Compound  Symmetry  System  Method  Remark  net magnetic moment μ [Bohr magnetons per atom]  experimental value
Mn2ZnC  R3m  (11-20) facet, 8.4 Å thick layer  r²SCAN  -  1.39  -
SrCo2Ga2  I4/mmm  (100) facet, 6.2 Å thick layer  HSE  -  0.60  -
GdScGe  I4/mmm  -  HSE  -  2.65  net moment 2.37 μB/atom (from the magnetisation at 70 kOe)
K2VCl3F  Immm  (010) facet, 7.3 Å thick layer  HSE12s  not the ground state  0.43  -
Mn6Co5Ga  Cmmm  (010) facet, 6.0 Å thick layer  HSE  -  2.83  -
CuSn3O4  I4mm  -  DFT-LDA  -  0.00  -
MnVB6  Cm  -  GGA-PBEsol  -  0.09  -
LaCrAs2  R-3m  (11-20) facet, 6.0 Å thick layer  r²SCAN+rVV10  -  0.79  -
Ti5Co3Al2  P4/mmm  (101) facet, 11.3 Å thick layer  r²SCAN  doubtful: two programs disagree under PBEsol  0.36  -
Mn3FeB4  Pm  -  r²SCAN+SOC  -  1.03  -
CuNiO2  C2/m  (100) surface, 12.1 Å film  HSE  doubtful  0.25  -
Na2UI6  R-3  2D sheet, 1-layer slab  LDA+U  -  0.22  -
Ir2Ni8Zn  C2/m  (100) surface, 12.2 Å film  HSE  -  0.82  -
NbRh  -  (001) film, about 11 Å thick, with V for the outermost Nb  BLYP  -  0.26  -
MnCoAl  P4/nmm  -  GGA-PBEsol  -  0.52  -
TbCuGe  P6_3mc  -  HSE  -  2.01  -